| Formula | Symmetry | Case | Method | Remark | Calculated bandgap [eV] | expt. |
|---|---|---|---|---|---|---|
| Cu4Ge2Se5S | P1 | - | HSE12s | - | 1.0 | - |
| TiFe2Si | Fm-3m | (110) surface plane, 8.0 Å thick film | HSE06 | - | 0.0 | TiFe2Si (full Heusler L2_1, Fm-3m): band gap 0.4 eV (film, 300 K, optical absorption) |
| HfCoSi3 | Cmmm | (100) surface plane, 7.6 Å thick film | HSE06 | - | 0.0 | - |
| Zr4Pd4In2BiSb | I-4 | - | HSE06 | - | 0.6 | - |
| VAu | P21/m | (010) surface plane, 6.9 Å thick film | HSEsol+SOC | - | 0.0 | - |
| Zr4SnPN2 | P-6m2 | (11-20) surface, 6.7 Å film | r2SCAN | - | 0.0 | - |
| K2Pd3Te4 | Fmmm | (001) surface plane, 13.5 Å thick film | r2SCAN | - | 0.6 | - |
| LaYbSe3 | Cmcm | - | HSEsol | 4f levels left out | 1.1 | - |
| Hf2Co3Al | P63/mmc | (10-10) surface, 13.0 Å film | SG4 | - | 0.0 | - |
| Ag2GeTe3 | Cc | - | r2SCAN | doubtful: the gap is so narrow that the bands may be crossed or inverted | 0.1 | Ag2GeTe3 (phase not stated): band gap 0.25 eV (electrical) |
| TiTaCu | P4/nmm | (100) surface plane, 6.4 Å thick film | HSEsol | - | 0.0 | - |
| TaNi4Ga | C2/m | (100) surface plane, 4.2 Å thick film | HSE06 | - | 0.0 | - |
| Au2SiO3 | Cc | - | HSE06 | - | 2.3 | - |
| Al10AsP7Sb2 | Pm | - | r2SCAN-L | - | 0.0 | - |
| Ca2Pd6As3 | P-62m | (10-10) surface plane, 18.9 Å thick film | MGGAC | - | 0.0 | - |
| YbNi4As2 | P42/mnm | (001) surface, 9.2 Å film | MS1 | 4f levels left out | 0.0 | bulk YbNi4As2 (P42/mnm): band gap 0 eV (a metal, no gap) |
| Y7Pt2Se2 | Imm2 | - | PBEsol | - | 0.0 | - |
| Sc8AgGa2 | C2/m | (110) surface plane, 4.4 Å thick film | HSE12 | - | 0.0 | - |
| TaPt2Se2S3Te | Cm | - | LDA | - | 0.0 | - |
| Sn3Si3C4Ge2 | Cm | - | PBEsol | - | 0.0 | - |
| Co2PtSi2 | - | (100)-oriented film, thickness ≈ 13 Å, indices referred to the ordered cell, Ru substituted for the outermost Co | HSE06 | - | 0.0 | - |
| ScGeTe | P4/nmm | (100) surface, 9.6 Å film | HSE06 | - | 0.0 | - |
| BaInSb | Pnma | (001) surface plane, 9.9 Å thick film | r2SCAN | - | 0.0 | - |
| ScCoH3 | Cmcm | (100) surface plane, 5.2 Å thick film | LDA | - | 0.0 | - |
| Ca8Ga2Si | C2/m | (100) surface plane, 8.5 Å thick film | HSE06 | - | 0.0 | - |
| KScSe2 | R3m | (11-20) surface plane, 9.8 Å thick film | PBEsol | - | 1.4 | - |
| pseudobrookite Sc2TiO5 | - | - | r2SCAN | - | 3.6 | - |
| Ta5Mo4Pt | P4/mmm | - | WC | - | 0.0 | - |
| Sb2GeO5 | Cmc21 | - | GW (G0W0 from r2SCAN) | - | 4.1 | - |
| CsVS3 | P-1 | - | HSE06 | doubtful | 1.1 | - |
| ZnCdSb2Te4Cl2 | C2/m | - | vdW-DF3-opt1 | - | 0.6 | - |
| MoPtPd | - | (110)-oriented film, ~11 Å thick, indexed on the ordered crystal's axes | HSEsol | - | 0.0 | - |